First-principles data

| crystal | space group | case | method | remark | result | measured |
|---|---|---|---|---|---|---|
| CrN (chromium nitride) | I4/mmm, no. 139 | uniaxial strain ε = -2.4% along [110] | LAK | - | magnetic moment 0.0 μ_B/atom | - |
| hexagonal Pd2Si | - | uniaxial strain ε = -1.2% along [1-100] | r²SCAN | - | average DOS within approximately ±0.2 eV of the Fermi level 0.205 states/eV per atom; strain energy per atom 0.570 meV/atom; uniaxial stress (+ tensile, − compressive) -1.156 GPa | - |
| Janus SnSSe | - | - | MACE-MPA-0+D3(BJ) (machine-learned potential) | - | K_0 32 GPa | - |
| cubic perovskite SrNbO3 | - | - | PBE | - | atomic volume 13 Å³/atom | SrNbO3 (Pnma): volume = 13.07 Å³/atom (diffraction) |
| BaSrF4 | P4/nmm | +0.5% biaxial strain in the (001) plane | LDA | - | strain energy per atom 0.366 meV/atom; average of the two in-plane principal stresses (tension taken as positive) 0.679 GPa | - |
| RuS2 (ruthenium sulfide) | Pnnm, no. 58 | - | revPBE | - | calculated direct band gap 1.350 eV | RuS2 (Pa-3): smallest direct gap = 1.85 eV |
| GeSi2 | P-3m1, no. 164 | biaxially strained by +3.6% in the (0001) plane | PBE0 | - | calculated direct band gap 1.744 eV | - |
| Ba2Co2OS2F2 | I4/mmm | - | PET-OMat-S (machine-learned potential) | - | lowest zone-centre optic mode frequency (negative when imaginary) 71.84 1/cm | - |
| β-brass (CuZn) | - | - | PBE+D3(BJ)+SOC | - | average DOS within approximately ±0.2 eV of the Fermi level 0.242 states/eV per atom; mean Fermi velocity ⟨v_F⟩ 13.57 10⁵ m/s | - |
| LaScO3 (lanthanum scandium oxide) | P3m1, no. 156 | - | MACE-MPA-0 (machine-learned potential) | - | atomic volume 14 Å³/atom | LaScO3 (Pnma): volume = 13.31 Å³/atom (diffraction) |
| L12 Pd3Fe | Pm-3m, no. 221 | - | PBE | - | Debye characteristic temperature from elastic data 343.1 K | - |
| wurtzite GaN | P63mc | - | PET-MAD-S 1.6 (machine-learned potential) | without LO-TO splitting | ω_max(Γ) 682 1/cm | highest zone-centre phonon = 692 cm⁻¹ (300 K, inelastic x-ray scattering) |